First-principles data

r²SCAN+D3(BJ) predicts that SbI3 (P63) (-2.4% uniaxial strain along [11-20]) has a lattice constant c of 7.240 Å, a density of 4.849 g/cm³, a mean distance to the nearest neighbour of 2.803 Å, a shortest distance from I to its first shell of neighbours of 2.800 Å, a longest distance from I to its first shell of neighbours of 3.463 Å and a mean transverse strain of 0.685 %. Experimentally, unstrained SbI3 (trigonal, R-3) has a density of 4.921 g/cm³.
WC predicts that Cd2Zn3S3Se2 (#160) ((0001) in-plane biaxial strain of -0.8%) has a mean electron mass of 0.13 m_e.
DFT-PBEsol gives InGaPAs (Cm) (-1.5% biaxial strain in the (001) plane) (remark: doubtful: the gap is so narrow that the bands may be crossed or inverted) a theoretical band gap of 0.1 eV.
DFT-PBE gives WTi3Si4 (#25) ((001) in-plane biaxial strain of -1%) a longest distance from Ti to its first shell of neighbours of 2.981 Å and a strain normal to the (001) plane of 1.141 %.
PBE+D3 predicts that alpha-cristobalite silicon(IV) oxide (#92) has a theoretical band gap of 5.7 eV. Measurements on SiO2 (quartz, P3121) find a band gap of 9.0 eV (approximate).
DFT-PBEsol gives Cs2Sn2Cl3I3 (#115) (remark: doubtful: the gap is so narrow that the bands may be inverted) a mean electron mass of 0.08 m_e.
PET-OMat-S (machine-learned potential) gives Rb2PdBr4 (rubidium tetrabromopalladate(II)) (#123) an energy of formation of -1.3 eV/atom.
DFT-HSE06 gives a nanosheet of CuBr (copper monobromide) an ionization energy of 6.3 eV.
CHGNet 0.3.0 (machine-learned potential) predicts that a nanosheet of PtSe2 (platinum(IV) selenide) has a lowest optical phonon at the zone centre (negative if imaginary) of 99.62 cm⁻¹.
DFT-r2SCAN gives Sn2Zn3As2O2 (I4/mmm) (remark: doubtful) a density of states within about 0.2 eV of the Fermi level of 0.039 states/eV per atom.
r²SCAN+rVV10 predicts that MnCo7 (P4/mmm) (+3% biaxial strain in the (001) plane) has a theoretical band gap of 0.0 eV.
DFT-PBE gives WMoSiN (#25) (under uniaxial strain of +3% in the [010] direction) a theoretical band gap of 0.0 eV.
DFT-PBEsol gives HfMoO4 (#65) a volume of 12 Å³/atom.
DFT (LDA) gives cubic CsO4Cl (under uniaxial strain of +1% in the [110] direction) a volume of 19 Å³/atom. In experiments on unstrained CsO4Cl (F-43m), the volume is 21.01 Å³/atom (diffraction).
EAM (force field) predicts that ordered W0.75Mo0.25 (#2) has a volume of 16 Å³/atom.
MEAM (force field) predicts that L12 Ni3Pt has a volume of 12 Å³/atom.
HSE03 gives a sheet of ZrPtS3Se (remark: doubtful) an electron affinity of 5.1 eV.
PET-MAD-S 1.6 (machine-learned potential) gives GeMoS4 (Imma) a shear modulus (Hill average) of 34.93 GPa, a Young's modulus (Hill average) of 86.06 GPa, a Poisson's ratio (Hill average) of 0.232, a longitudinal speed of sound in a polycrystal of 4.932 km/s, a transverse speed of sound in a polycrystal of 2.914 km/s and an elastic Debye temperature of 354.2 K.
DFT-PBEsol gives MgNiTi4O8 (#216) a density of 4.531 g/cm³, a mean distance to the nearest neighbour of 1.969 Å, a lattice constant a of 8.387 Å and a mean distance from the Ti site to its 6 nearest neighbours of 2.019 Å.
DFT-r2SCAN predicts that WGeSi (#8) (remark: doubtful: it includes the strain energy of another functional's geometry) has an energy of formation of -0.1 eV/atom.
DFT (LDA) predicts that Fe5Co4Pd (#123) ((001) in-plane biaxial strain of +0.5%) has a net moment of 2.1 μB/atom.
PBE+D3(BJ) gives WMoSSe3 (#156) a mean electron mass of 0.50 m_e.
SevenNet-0 (machine-learned potential) gives HfZrGe2O8 (#82) ((001) in-plane biaxial strain of +1.5%) an energy relative to the unstrained cell of 5.920 meV/atom and a mean in-plane stress, positive in tension of 5.783 GPa.
DFT-PBEsol gives In2GaAlSe6 (#8) a hole mass (harmonic mean over directions) of 0.667 m_e.